Task: estimate the PBEsol result for 3R-MoS2 (+1% (0001) biaxial strain).
Answer: hole effective mass mh* harmonically averaged over directions 0.607 mₑ
As measured, unstrained MoS2 (2H, P63/mmc) has a hole mass of 0.8 m_e (in the basal plane, 20 K, ARPES).

Task: estimate the r2SCAN result for W4S5Se3 (Pm) (+1% (001) biaxial strain).
Answer: hole effective mass mh* harmonically averaged over directions 0.632 mₑ

Q: What does GFN1-xTB (tight binding) give for GeSi7C8 (P3m1)?
A: The hole effective mass mh* harmonically averaged over directions is 0.991 mₑ.

Task: estimate the LDA result for rock salt CaSe (Fm-3m).
Answer: hole effective mass mh* harmonically averaged over directions 0.362 mₑ

Task: estimate the rev-vdW-DF2 result for GaB5N3P3 (P-6m2).
Answer: hole effective mass mh* harmonically averaged over directions 0.193 mₑ

Q: What does r2SCAN give for Al2TaPO8 (P2)?
A: The hole effective mass mh* harmonically averaged over directions is 1.773 mₑ.

Q: What does revPBE give for Mg3ZnSe4 (Cmmm) (remark: doubtful)?
A: The hole effective mass mh* harmonically averaged over directions is 0.591 mₑ.

Task: estimate the LDA result for Sb2PClI2 (Pmc21).
Answer: hole effective mass mh* harmonically averaged over directions 0.972 mₑ

Task: estimate the WC result for HfZrO4 (P-4m2) (+3% [001] uniaxial strain).
Answer: hole effective mass mh* harmonically averaged over directions 1.303 mₑ

Task: estimate the optB88-vdW result for TaNbO5 (P2/m) (-2.4% (001) biaxial strain).
Answer: hole effective mass mh* harmonically averaged over directions 3.602 mₑ

Task: estimate the PBE result for Li2H2OS (Pm) (remark: doubtful).
Answer: hole effective mass mh* harmonically averaged over directions 0.807 mₑ

Task: estimate the PBE result for Pb2TiSnO6 (P4mm).
Answer: hole effective mass mh* harmonically averaged over directions 0.636 mₑ

Q: What does PBE give for Hg6Si2O7 (C2/m)?
A: The hole effective mass mh* harmonically averaged over directions is 0.674 mₑ.

Q: What does vdW-DF-cx give for WMoO6 (P4/n) (-2.25% [100] uniaxial strain)?
A: The hole effective mass mh* harmonically averaged over directions is 0.835 mₑ, the E(ε) − E(0) is 3.752 meV per atom and the uniaxial tensile stress (negative in compression) is -4.066 GPa.

Q: What does GLLB-SC give for Zn8S5Se3 (P3m1)?
A: The hole effective mass mh* harmonically averaged over directions is 0.459 mₑ.

Task: estimate the PBEsol result for Sr2ZrTiO6 (P4/mmm) (remark: doubtful).
Answer: hole effective mass mh* harmonically averaged over directions 1.263 mₑ

Task: estimate the PBEsol result for ScInO3 (R3c) (at p = 12 GPa).
Answer: hole effective mass mh* harmonically averaged over directions 1.873 mₑ

Task: estimate the PBE result for wurtzite AlN (P6_3mc).
Answer: hole effective mass mh* harmonically averaged over directions 0.666 mₑ

Task: estimate the PBEsol+D3(BJ) result for Ga2AlPAs2 (I-4m2) (-1.2% (100) biaxial strain).
Answer: hole effective mass mh* harmonically averaged over directions 0.203 mₑ, E(ε) − E(0) 3.182 meV per atom and average of the two in-plane principal stresses (tension taken as positive) -1.986 GPa

Task: estimate the PBE result for Mg5ZnO6 (P31m) ([11-20]–[0001] shear strain: +0.75%).
Answer: hole effective mass mh* harmonically averaged over directions 1.132 mₑ, E(ε) − E(0) 0.111 meV per atom and shear stress 0.391 GPa

Task: estimate the r2SCAN result for BaPbSn2O6 (P4/mmm) (remark: doubtful).
Answer: hole effective mass mh* harmonically averaged over directions 1.481 mₑ

Task: estimate the GLLB-SC result for Cs2TeSe2 (Cmc2_1).
Answer: hole effective mass mh* harmonically averaged over directions 2.302 mₑ

Task: estimate the PBE result for MgCdZn2O4 (P3m1) (-1.5% (0001) biaxial strain, out-of-plane dimension fixed).
Answer: hole effective mass mh* harmonically averaged over directions 0.512 mₑ, E(ε) − E(0) 4.963 meV per atom and average of the two in-plane principal stresses (tension taken as positive) -3.939 GPa

Q: What does r2SCAN give for Sr2HfTiO6 (P4/mmm) (+1% uniaxial strain along [100], other dimensions held) (remark: doubtful)?
A: The hole effective mass mh* harmonically averaged over directions is 1.252 mₑ.